Computed values

* O6Sr2TiZr (space group C2/m, monoclinic), +1.6% biaxial strain in the (001) plane: PBE0 calculated smallest direct gap 4.868 eV
* Br2I4IrLiRb2 (space group C2/m, monoclinic): DFT (PBEsol) hole mass (harmonic mean over directions) 1.720 m_e, highest zone-centre vibration of the computed cell 320.9 cm⁻¹, energy of mixing from Rb2LiIrBr6 and Rb2LiIrI6 in the P-3m1 structure -0.367 meV/atom
* OZn (space group R3m, rhombohedral), +4.5% uniaxial strain along [0001]: r2SCAN meta-GGA energy relative to the unstrained cell 12.37 meV/atom, uniaxial stress, positive in tension 7.774 GPa
* NNbSiW (space group Pmm2, orthorhombic): optB88-vdW volume 13.4 Å³ per atom
* Mg2ZnO3 (space group P4/nmm), -1.5% uniaxial strain along [100]: r2SCAN meta-GGA mean lattice thermal conductivity at 300 K 16.40 W/(m K), lattice thermal conductivity across the c axis at 300 K 18.47 W/(m K), lattice thermal conductivity along the c axis at 300 K 12.27 W/(m K), mean lattice thermal conductivity at 300 K with a single isotope of each element 16.92 W/(m K)
* CsI6LaNa2 (space group R3, rhombohedral): DFT (PBEsol) bulk modulus 11 GPa
* Ge3In2O12Rb2Si (space group P1, triclinic): DFT (PBEsol) formation energy -1.91 eV per atom
* MgO8Y4Zn (space group F-43m, cubic): optPBE-vdW formation energy -3.25 eV per atom
* GaIn4P2Sb3 (space group R3m, rhombohedral), +2.4% biaxial strain in the (0001) plane: r2SCAN meta-GGA volume 31.1 Å³ per atom
* K3Lu2Te6Y (space group C2/m, monoclinic): SevenNet-0 (machine-learned potential) transverse speed of sound in a polycrystal 1.566 km/s, elastic Debye temperature 158.2 K
* SO3 (space group Pnma): r2SCAN meta-GGA calculated band gap 1.41 eV
* FeB-type TiSi (space group Pnma), +1% biaxial strain in the (001) plane: optB86b-vdW density of states within about 0.2 eV of the Fermi level 0.311 states/eV per atom, energy relative to the unstrained cell 2.816 meV/atom, mean in-plane stress, positive in tension 3.073 GPa
* hafnon (HfO4Si), +1% biaxial strain in the (110) plane: r2SCAN0 volume 10.7 Å³ per atom; vs experiment: unstrained HfO4Si (I41/amd): volume 10.73 Å³/atom (diffraction)
* AgIrZn2 (space group I-4m2, tetragonal): PET-OMat-S (machine-learned potential) shear modulus (Hill average) 22.48 GPa, Young's modulus (Hill average) 63.96 GPa, elastic constant C11 156.1 GPa, elastic constant C12 144.0 GPa, elastic constant C13 119.1 GPa, elastic constant C33 161.9 GPa
* tetragonal O3RuSr (space group I4/mcm, tetragonal), -1% biaxial strain in the (110) plane: r2SCAN meta-GGA (remark: without LO-TO splitting) highest zone-center phonon 690 cm⁻¹
* ordered Sn0.5Ge0.5O2 (space group Cmmm, orthorhombic): PET-OMAD-S (machine-learned potential) (remark: without LO-TO splitting) highest zone-center phonon 767 cm⁻¹
* Al2AsBi2In (space group P3m1, trigonal): DFT (PBEsol) lowest optical phonon at the zone centre (negative if imaginary) 23.58 cm⁻¹
* gamma-CuTi, +1.5% shear strain between [100] and [001]: TM density of states within about 0.2 eV of the Fermi level 0.615 states/eV per atom, mean Fermi velocity 3.773 10⁵ m/s, energy relative to the unstrained cell 1.189 meV/atom, shear stress 1.544 GPa
* As2BeK4 (space group R-3m, rhombohedral): r2SCAN+D3(BJ) (remark: doubtful: it includes the strain energy of another functional's geometry) formation energy -0.56 eV per atom
* NaTe (space group R3m, rhombohedral): HSE06 hybrid DFT calculated smallest direct gap 0.913 eV
* BaLiSb (space group P4/nmm, tetragonal): DFT (PBEsol) formation energy -0.98 eV per atom
* Al2BN4Sc (space group Pm, monoclinic): RPA@r2SCAN formation energy -1.21 eV per atom
* CuH6IrK2 (space group P-3m1, trigonal), -0.5% biaxial strain in the (0001) plane: GW (G₀W₀@r2SCAN) calculated smallest direct gap 3.324 eV
* Sb2S2Se (space group R-3m), -2.25% biaxial strain in the (0001) plane: HSE06+D3 lattice constant a 3.819 Å, lattice constant c 29.32 Å, density 5.199 g/cm³, mean distance to the nearest neighbour 2.692 Å, shortest distance from Se to its first shell of neighbours 2.938 Å, longest distance from Se to its first shell of neighbours 2.938 Å